First-principles data

DFT (r2SCAN) gives Mg3P2 (P-3m1, trigonal) a harmonic mean of the directional hole effective masses of 0.353 m_e, a Hill-averaged shear modulus G_H of 30.35 GPa, a Young's modulus (Voigt–Reuss–Hill average) of 78.89 GPa, a single-crystal elastic constant C11 of 124.8 GPa and a single-crystal elastic constant C12 of 56.53 GPa. DFT-PBEsol gives a 2D sheet of NbMoTe4 a formation energy per atom of -0.3 eV/atom. PBE+U predicts that Lu4Mn3O10 (I4/mmm, tetragonal) has a unit cell dimension a of 3.854 Å and a lattice parameter c of 27.30 Å. DFT (r2SCAN) gives ordered AlW0.5Mo0.5 (C2/m, monoclinic) (-1% (001) biaxial strain) a unit cell dimension a of 5.380 Å, a b-axis lattice constant of 8.452 Å, a lattice parameter c of 2.724 Å, a ρ of 9.275 g cm⁻³, a mean nearest-neighbor separation of 2.677 Å and a shortest W–neighbor distance in the first coordination shell of 2.677 Å. SevenNet-0 (machine-learned potential) gives Pb2TiSnO6 (I4/m, tetragonal) (external pressure of 8 GPa) a cell volume per atom of 13 A^3/atom. PET-OMAD-S (machine-learned potential) predicts that a sheet of TlBr (+3.2% biaxial strain in its plane) (remark: without LO-TO splitting) has a highest phonon wavenumber at q = 0 (without LO–TO splitting) of 115 cm⁻¹. PBE+U gives Li2NiP2O7 (Imma, orthorhombic) (remark: doubtful) a harmonic mean of the directional hole effective masses of 3.709 m_e. PBE+D3(BJ) gives 1T-TaSe2 a lowest ω_opt(Γ) (< 0 if imaginary) of 156.2 cm⁻¹. DFT-PBEsol gives LaPb2TaO6 (C2/m, monoclinic) (+1.5% (001) biaxial strain) a calculated E_g^dir of 1.857 eV. PET-OMat-S (machine-learned potential) gives Sr3TiMoO7 (I4mm, tetragonal) (-0.8% uniaxial strain parallel to [100]) a cell volume per atom of 14 A^3/atom. PET-OMat-S (machine-learned potential) gives Al2PSb (R3m) a lowest ω_opt(Γ) (< 0 if imaginary) of 66.55 cm⁻¹. DFT-PBEsol gives ordered Zr0.5Ti0.5O2 (Pmma, orthorhombic) (+0.75% uniaxial strain parallel to [010]) an average electron effective mass of 0.70 m_e. PBE+D3(BJ) gives Mo3ReS8 (P-6m2, hexagonal) (-4.5% uniaxial strain parallel to [1-100]) a cell volume per atom of 17 A^3/atom. rev-vdW-DF2 gives TiNbN2 (P4/mmm, tetragonal) an electronic density of states near the Fermi level (within about 0.2 eV) of 0.449 states/eV per atom and a mean magnitude of the group velocity on the Fermi surface of 8.107 10⁵ m/s. PET-MAD-S 1.6 (machine-learned potential) gives NbMoN2 (P-3m1, trigonal) (+2% (0001) biaxial strain) an E(ε) − E(0) of 12.93 meV atom⁻¹ and a direction-averaged in-plane stress σ_ip (positive for tension) of 9.662 GPa. DFT (r2SCAN) predicts that Au3Sn (Fm-3m) has a cell volume per atom of 19 A^3/atom. DFT-PBEsol predicts that SrMnSbF (P4/nmm) (+1.5% biaxial strain in the (001) plane, other dimensions held) has a maximum atom-resolved spin moment of 3.580 Bohr magnetons, an E(ε) − E(0) of 3.137 meV atom⁻¹ and a direction-averaged in-plane stress σ_ip (positive for tension) of 1.754 GPa. PET-OMat-S (machine-learned potential) predicts that CuI (P3m1, trigonal) (remark: doubtful: it includes the strain energy of another functional's geometry) has an energy difference ΔE with respect to the wurtzite phase of 2.72 meV atom⁻¹. DFT-PBEsol predicts that 2H-AlCuO2 (P6_3/mmc, hexagonal) has a static dielectric constant ε_0 of 10. Measurements on AlCuO2 (R-3m) find a static permittivity of 5.5 (single crystal, along c, polarized infrared reflectance). DFT-PBEsol predicts that IrPt3Ni4Si8 (Pm, monoclinic) has an electronic density of states near the Fermi level (within about 0.4 eV) of 0.271 states/eV per atom. PBE+D4 predicts that In2GaAl3N6 (Cm, monoclinic) (-3.6% (001) biaxial strain, out-of-plane dimension fixed) (remark: doubtful) has a harmonic mean of the directional hole effective masses of 1.064 m_e. DFT-PBEsol predicts that CsCl-type GdCd (Pm-3m, cubic) (remark: without LO-TO splitting) has a highest phonon wavenumber at q = 0 (without LO–TO splitting) of 112 cm⁻¹. DFT (LDA) gives ordered AlIn0.5Ga0.5O3 (R3, rhombohedral) a unit cell dimension a of 4.981 Å, a lattice parameter c of 13.22 Å, a ρ of 5.864 g cm⁻³ and a mean nearest-neighbor separation of 1.896 Å. DFT-PBEsol predicts that Sn2PbSi (P2_1/m, monoclinic) has a lowest ω_opt(Γ) (< 0 if imaginary) of 22.54 cm⁻¹.